compound	symmetry	case	functional	average volume per atom [Å^3/atom]	experiment
cubic barium zirconium oxide	-	-	rigid-ion Morse (force field)	14.8	volume 14.73 Å³/atom (diffraction)
MgHfNbC	P2/m, monoclinic	1/1 superlattice	PET-MAD-S 1.6 (machine-learned potential)	16.9	-
tin monotelluride	P63/mmc, hexagonal	-	LDA	30.4	SnTe (Fm-3m): volume 31.55 Å³/atom (diffraction)
ScCoC2	Amm2, orthorhombic	-	HSE06	10.3	-
Co3Pt	I4/mmm, tetragonal	-	PBEsol	11.7	-
ordered LaAuAl0.5In0.5Ga2	Pmm2, orthorhombic	2/2 superlattice	PBEsol	20.8	-
A15 Ta3Au	Pm-3n	-	EAM (force field)	18.9	volume 17.78 Å³/atom (diffraction)
ceria (cerium(IV) oxide)	-	-	HSE06	13.1	volume 13.18 Å³/atom (298 K, diffraction)
HfTaTe2Se2	Cm, monoclinic	-	r2SCAN+rVV10	26.1	-
Zn2Cd2S2SeTe	C2	1 + 1 superlattice	HSE06	25.5	-
Ti2Cu5Ni5	Pmmm, orthorhombic	1/1 superlattice	r2SCAN+rVV10	11.5	-
Na2TiCrSe4	P2/m, monoclinic	-	PBEsol	20.5	-